[GFN1-xTB (tight binding)] orthorhombic AlIn₂BP₄ (#38) (remark: without LO-TO splitting): top optical phonon = 517 cm⁻¹
[hybrid DFT (HSE06)] monoclinic SnPbS₃ (#12) (remark: without LO-TO splitting): top optical phonon = 355 cm⁻¹
[PET-OMat-S (machine-learned potential)] SrAsH (R3m) (remark: without LO-TO splitting): top optical phonon = 1905 cm⁻¹
[DFT (PBEsol)] tetragonal Sr₄SbBiO (#107), on the lattice of Ba4SbBiO (remark: without LO-TO splitting): top optical phonon = 291 cm⁻¹
[DFT (PBEsol)] trigonal Pb₃S₂Se (#164) (remark: without LO-TO splitting): top optical phonon = 228 cm⁻¹
[PET-OMat-S (machine-learned potential)] CoSb2-type IrN₂, +0.75% uniaxial strain along [100] (remark: without LO-TO splitting): top optical phonon = 834 cm⁻¹
[DFT (PBEsol)] WNbC2 (Pmm2), on the lattice of WMoC2 (remark: without LO-TO splitting): top optical phonon = 696 cm⁻¹
[hybrid DFT (HSE06)] YCuGe (P63mc) (remark: without LO-TO splitting): top optical phonon = 225 cm⁻¹
[hybrid DFT (HSE06)] trigonal CoBaSiO₆ (#149), on the lattice of BaIrSiO6 (remark: without LO-TO splitting): top optical phonon = 705 cm⁻¹
[SevenNet-l3i5 (machine-learned potential)] CuSnAsSe (R3m) (remark: without LO-TO splitting): top optical phonon = 216 cm⁻¹
[PET-OMat-S+D3(BJ) (machine-learned potential)] rhombohedral BiRbSTe (#160) (remark: without LO-TO splitting): top optical phonon = 210 cm⁻¹
[BEEF-vdW] LaFBrI (R3m) (remark: without LO-TO splitting): top optical phonon = 260 cm⁻¹
[PET-OMAD-S (machine-learned potential)] hexagonal CaO (#194) (remark: without LO-TO splitting): top optical phonon = 521 cm⁻¹ [expt.: CaO (Fm-3m): highest zone-centre phonon 311 cm⁻¹]
[SevenNet-l3i5 (machine-learned potential)] orthorhombic ordered In₀.₈Al₀.₂As (#44) (remark: without LO-TO splitting): top optical phonon = 322 cm⁻¹
[DFT (PBEsol)] alpha-cristobalite SiO₂ (#92), +2% biaxial strain in the (100) plane (remark: without LO-TO splitting): top optical phonon = 1202 cm⁻¹ [expt.: unstrained SiO2 (P41212): highest zone-centre phonon 1196 cm⁻¹ (powder, infrared spectroscopy)]
[DFT (r2SCAN)] monoclinic Zn₄SbPN₆ (#8) (remark: without LO-TO splitting): top optical phonon = 903 cm⁻¹
[HSE06+D3(BJ)] trigonal Sn₂ZrS₅Se (#156), +1.6% biaxial strain in the (0001) plane (remark: without LO-TO splitting): top optical phonon = 358 cm⁻¹
[DFT (PBEsol)] Mg4RhAg (P4/mmm) (remark: without LO-TO splitting): top optical phonon = 337 cm⁻¹
[DFT (PBEsol)] hexagonal AlNiZnHf (#186) (remark: without LO-TO splitting): top optical phonon = 340 cm⁻¹
[DFT (LDA)] tetragonal SnScTe (#129), +1% biaxial strain in the (001) plane (remark: without LO-TO splitting): top optical phonon = 201 cm⁻¹
[DFT (PBEsol)] trigonal Al₂GaAs₃ (#156) (remark: without LO-TO splitting): top optical phonon = 369 cm⁻¹
[PET-OMat-S (machine-learned potential)] CoGe2 (Pnnm) (remark: without LO-TO splitting): top optical phonon = 286 cm⁻¹
[PET-OMat-S (machine-learned potential)] tetragonal CuTa₈ (#139) (remark: without LO-TO splitting): top optical phonon = 160 cm⁻¹
[BEEF-vdW] tetragonal CaSrSb (#139), at 2 GPa (remark: without LO-TO splitting): top optical phonon = 217 cm⁻¹
[PET-OMAD-S (machine-learned potential)] GaAl2B2Sb5 (Imm2) (remark: without LO-TO splitting): top optical phonon = 518 cm⁻¹
[PET-OMat-S (machine-learned potential)] ScGeSb (P4/nmm) (remark: without LO-TO splitting): top optical phonon = 200 cm⁻¹
[PET-MAD-S 1.6 (machine-learned potential)] tetragonal Al₄InP₃As₂ (#119), on the lattice of InGa4P3As2 (remark: without LO-TO splitting): top optical phonon = 461 cm⁻¹
[DFT (PBEsol)] monoclinic CdK₂Br₂Cl₂ (#12), -2.25% biaxial strain in the (001) plane, other dimensions held (remark: without LO-TO splitting): top optical phonon = 237 cm⁻¹
[hybrid DFT (HSE06)] orthorhombic RbIO₃ (#31) (remark: without LO-TO splitting): top optical phonon = 832 cm⁻¹
[MACE-MPA-0+D3(BJ) (machine-learned potential)] BaBi2O4 (C2/m) (remark: without LO-TO splitting): top optical phonon = 643 cm⁻¹
[DFT (PBEsol)] hexagonal BaO (#194) (remark: without LO-TO splitting): top optical phonon = 263 cm⁻¹ [expt.: BaO (Fm-3m): highest zone-centre phonon 146 cm⁻¹ (infrared TO mode)]
[DFT (PBEsol)] orthorhombic Cd₂Be₂SeTe₃ (#42) (remark: without LO-TO splitting): top optical phonon = 461 cm⁻¹